Zn4SSeTe2 (R3m)
functional: MACE-MPA-0 (machine-learned potential)
C44: 17.97 GPa
ν (Hill average): 0.308
polycrystalline P-wave velocity: 3.853 km/s
polycrystalline transverse sound velocity: 2.030 km/s
Debye temperature from elastic constants: 228.3 K

orthorhombic Ta₂VC₃ (Immm)
functional: RPBE
density of electronic states g(E) within roughly 0.2 eV on either side of the Fermi level: 0.413 states/eV per atom

trigonal WNbC (P3m1), on the lattice of TaNbC
functional: GGA-PBEsol
ρ × λ parallel to the c axis: 9.766 10⁻¹⁶ Ω m²

tetragonal CdZn₂S₂Se (I4̄m2), +2% uniaxial strain along [100]
functional: CHGNet 0.3.0 (machine-learned potential)
strain-induced change in total energy: 1.307 meV atom⁻¹
uniaxial tensile stress (negative in compression): 0.867 GPa

cubic Ni₃Fe (Fm3̄m)
functional: r²SCAN
remark: doubtful
density of electronic states g(E) within roughly 0.2 eV on either side of the Fermi level: 0.944 states/eV per atom
spin polarization ratio near the Fermi energy: -67.32 %

tetragonal TeI₂ (P4₂/mnm)
functional: LDA
directionally averaged hole effective mass (harmonic mean): 0.343 mₑ
C11: 15.09 GPa
C12: 14.89 GPa
C13: 4.19 GPa
C33: 34.79 GPa

orthorhombic GeSiO₄ (Pmn2₁)
functional: PBE0@PBE
calculated E_gap: 5.63 eV

Dion–Jacobson RbLaTa₂O₇, +1% biaxial strain in the (110) plane
functional: HSE06@PBE
calculated E_gap: 4.09 eV
observed: unstrained RbLaTa2O7 (P4/mmm): band gap 3.88 eV (powder, diffuse reflectance)

V2MoReS8, sheet, +1.5% uniaxial strain in its plane, at right angles to a shortest lattice vector
functional: GGA-PBEsol
density of electronic states g(E) within roughly 0.2 eV on either side of the Fermi level: 0.347 states/eV per atom

cubic TaCo₂ (Fd3̄m)
functional: GGA-PBEsol
E_f: -0.26 eV atom⁻¹

monoclinic Cs₄V₂S₅ (Cm), -2.4% biaxial strain in the (010) plane
functional: GGA-PBEsol
a-axis lattice constant: 11.56 angstrom
b lattice parameter: 7.968 angstrom
lattice parameter c: 9.216 angstrom
ρ: 3.114 g/cm^3
mean nearest-neighbor separation: 2.617 angstrom
smallest first-neighbour distance of vanadium: 2.154 angstrom

orthorhombic Cd₂HgS₃ (Imm2), -0.75% biaxial strain in the (001) plane
functional: GGA-PBEsol
calculated smallest direct gap: 0.439 eV